Calculated properties

r2SCAN0 run on Mn5Si3-type Zr5Si3 in P63/mcm finished: length of lattice vector a = 7.971 Å, c-axis lattice parameter = 5.549 Å [experimental value: a = 7.87, c = 5.547 Å (Mn5Si3 type)]
HSE06+D3 run on Ba3ThSe7 in Imm2 finished: length of lattice vector a = 5.736 Å, cell length b = 12.283 Å, c-axis lattice parameter = 9.414 Å
optB88-vdW run on halite (table salt) finished: length of lattice vector a = 5.609 Å [experimental value: a = 5.64 Å (298 K)]
HSE06+D3 run on YAg in Pm-3m finished: length of lattice vector a = 3.569 Å [experimental value: a = 3.61 Å (diffraction)]
vdW-DF2 run on cubic rubidium calcium fluoride in No. 221 finished: length of lattice vector a = 4.525 Å [experimental value: a = 4.452 Å]
r2SCAN+D3 run on hexagonal Mn3Ge in P63/mmc finished: length of lattice vector a = 5.309 Å, c-axis lattice parameter = 4.376 Å [experimental value: a = 5.36, c = 4.32 Å (hexagonal DO19)]
r2SCAN run on TeI4 in I41/amd finished: length of lattice vector a = 17.383 Å, c-axis lattice parameter = 12.085 Å [experimental value: a = 16.12, c = 11.2 Å (tetragonal, X-ray diffraction)]
RPBE run on AlB2-type TaB2 in P6/mmm finished: length of lattice vector a = 3.115 Å, c-axis lattice parameter = 3.340 Å [experimental value: a = 3.078, c = 3.265 Å (AlB2 type)]
MS2 run on trigonal lead germanate in No. 143 finished: length of lattice vector a = 10.258 Å, c-axis lattice parameter = 10.687 Å [experimental value: a = 10.229, c = 10.663 Å (298 K, diffraction)]
HSEsol run on Co4Nb2O9 in P-3c1 finished: length of lattice vector a = 5.115 Å, c-axis lattice parameter = 13.961 Å [experimental value: a = 5.177, c = 14.168 Å (Nb2Mn4O9 type)]
PBEsol run on trigonal Bi2Cl3Cs3I6 in No. 164 finished: length of lattice vector a = 8.187 Å, c-axis lattice parameter = 9.927 Å [experimental value: a = 8.244, c = 10.034 Å (trigonal layered <111> halide perovskite, 300 K, synchrotron powder XRD refinement)]
LAK run on cubic Co2FeGa intermetallic in No. 225 finished: length of lattice vector a = 5.789 Å [experimental value: a = 5.737 Å (298 K)]
PBEsol run on triclinic Cs2In2O16Te6 in No. 2 finished: length of lattice vector a = 5.807 Å, cell length b = 7.794 Å, c-axis lattice parameter = 11.180 Å, unit cell angle ∠(b, c) = 78.61 degrees, lattice angle β = 89.70 degrees, unit cell angle ∠(a, b) = 70.84 degrees
rev-vdW-DF2 run on Cd4As2I3 in Pa-3 finished: length of lattice vector a = 13.101 Å [experimental value: a = 12.993 Å (diffraction)]
optB86b-vdW run on hexagonal tantalum aluminum carbide Ta4AlC3 in No. 194 finished: length of lattice vector a = 3.125 Å, c-axis lattice parameter = 24.171 Å [experimental value: a = 3.11, c = 24.12 Å (α (413 MAX phase))]
vdW-DF2 run on monoclinic KP3Si2 in No. 15 finished: length of lattice vector a = 10.411 Å, cell length b = 10.410 Å, c-axis lattice parameter = 21.403 Å, lattice angle β = 96.98 degrees